DFT results

formula, symmetry, system, theory, remark, volume [Å³/atom], experimental value
Sn4FeMn, I422, -, DFT (PBEsol), -, 18.8, -
SnSbBr, P3m1, -, optB88-vdW, -, 32.7, -
Ga6AsSb5, Cm, +1% biaxial strain in the (001) plane, PET-MAD-S 1.6 (machine-learned potential), -, 28.3, -
TiZrSn2O6, P4mm, -, DFT (PBEsol), -, 13.5, -
Er2Co3Ga9, Cmcm, -, DFT (PBE), -, 15.7, -
Cd5HgS3Se3, Cm, +2% biaxial strain in the (001) plane, MACE-MPA-0 (machine-learned potential), -, 28.8, -
ordered Sn0.75Ge0.25O2, C2/m, under biaxial strain of -1.5% in the (001) plane, rigid-ion Morse (force field), -, 11.1, -
B6AsSb5, P3m1, -, TPSS, -, 17.6, -
KSn4P3O12, R3c, -1.2% biaxial strain in the (0001) plane, SevenNet-l3i5 (machine-learned potential), doubtful: this method may have relaxed the cell to another structure than the given one, 18.2, "unstrained KSn4P3O12 (R3c): volume = 16.74 Å³/atom (293 K, diffraction)"
Nb2S3Se, P3m1, +2% biaxial strain in the (0001) plane, PBE+D3(BJ), -, 19.9, -
Ga3As2Sb, P3m1, -, RPBE, -, 27.3, -
SnAlZn3Pt3, Amm2, P = 3 GPa, MACE-MPA-0 (machine-learned potential), -, 15.4, -
MnLiNaF4, P4_122, -, PBE+U, -, 13.0, -
NiPdPt2Co2, C2/m, under biaxial strain of +1% in the (001) plane, EAM (force field), -, 13.0, -
SnSi2Ge3, P3m1, P = 1 GPa, PET-MAD-S 1.6 (machine-learned potential), -, 23.4, -
ordered ZnS0.5Se0.5, P3m1, uniaxially strained by -0.75% along [0001], PET-OMat-S (machine-learned potential), -, 21.8, -